{"formula": "RhPtIrAl3", "sg": "P4mm", "xc": "SCAN", "remark": "doubtful: it includes the strain energy of another functional's geometry", "heat of formation [eV/atom]": -1.22}
{"formula": "tetragonal Br5Cs2ITh", "sg": "I4mm", "case": "-0.8% uniaxial strain along [100]", "xc": "PBE0", "average volume per atom [Å3/atom]": 43.9}
{"formula": "tetragonal TaPt intermetallic", "sg": "P4/mmm", "xc": "HSE06", "average volume per atom [Å3/atom]": 16.0}
{"formula": "La3As2S", "sg": "Immm", "xc": "r²SCAN", "lowest optical-branch frequency at the BZ center (negative for an imaginary mode) [cm-1]": 94.90}
{"formula": "orthorhombic S2Se3Zn5", "sg": "Imm2", "case": "+2.4% uniaxial strain along [010]", "xc": "HSE06", "theoretical Eg^dir [eV]": 2.602, "experiment": "ZnS0.4Se0.6 (alloy, F-43m): band gap 2.83 eV (film, optical transmittance)"}
{"formula": "rhombohedral rubidium lithium yttrium chloride (RbLi2YCl6)", "sg": "R-3", "xc": "HSE06", "theoretical bandgap energy [eV]": 6.75}
{"formula": "rhombohedral BaClNSr", "sg": "R3m", "xc": "r²SCAN", "heat of formation [eV/atom]": -1.65}
{"formula": "BiAlPAs", "sg": "P-4m2", "case": "on the lattice of TlAlPAs", "xc": "LDA", "remark": "without LO-TO splitting", "maximum zone-center phonon frequency (no LO-TO splitting) [cm-1]": 458}
{"formula": "trigonal Ru2Al7 intermetallic", "sg": "P-31m", "xc": "r²SCAN", "remark": "doubtful", "room-temperature resistivity [uOhm cm]": 22.0}
{"formula": "tetragonal magnesium zinc telluride (MgZnTe2)", "sg": "I-42d", "xc": "PBEsol", "average volume per atom [Å3/atom]": 30.6}
{"formula": "tetragonal Mo2AlRh intermetallic", "sg": "P4/mmm", "xc": "PBEsol", "average volume per atom [Å3/atom]": 14.5}
{"formula": "trigonal Mo3SSe3Te2", "sg": "P3m1", "xc": "HSE06", "theoretical bandgap energy [eV]": 0.00}
{"formula": "CdZn2S2Se", "sg": "Imm2", "xc": "M11", "theoretical bandgap energy [eV]": 7.14}
{"formula": "tetragonal Cs2F5OSb", "sg": "I4mm", "xc": "DD-RSH-CAM", "theoretical bandgap energy [eV]": 8.82}
{"formula": "monoclinic Br4I2InTlZn", "sg": "C2", "xc": "rev-vdW-DF2", "average volume per atom [Å3/atom]": 35.3}
{"formula": "monoclinic O4SbSc", "sg": "P2_1/c", "xc": "PBEsol", "ε(0)": 16.7}
{"formula": "tetragonal Mg4LaAg intermetallic", "sg": "P4/mmm", "xc": "r²SCAN", "lowest optical-branch frequency at the BZ center (negative for an imaginary mode) [cm-1]": 63.85}
{"formula": "trigonal C2Mo3N2Ta", "sg": "P3m1", "xc": "r²SCAN", "DOS within ~0.2 eV of EF [states/eV per atom]": 0.300}
{"formula": "orthorhombic Cl3Cs2F2Zn", "sg": "Amm2", "xc": "r²SCAN", "heat of formation [eV/atom]": -1.97}
{"formula": "MgCdSn2O6", "sg": "Pm", "xc": "PBEsol", "ε(0)": 9.5}
{"formula": "trigonal CdO6SeTi", "sg": "P312", "xc": "HSE06", "lattice parameter a [angstrom]": 4.979, "c-axis length [angstrom]": 4.833, "mass density [g/cm³]": 5.366, "⟨dNN⟩ [angstrom]": 1.865}
{"formula": "monoclinic Ag3Co3SSe5", "sg": "Cm", "xc": "r2SCAN+rVV10", "average volume per atom [Å3/atom]": 19.3}
{"formula": "tetragonal LaO2ScTe", "sg": "I4mm", "xc": "r²SCAN", "heat of formation [eV/atom]": -3.08}
{"formula": "MgCd3O4", "sg": "Pmmm", "xc": "r²SCAN", "average volume per atom [Å3/atom]": 12.3}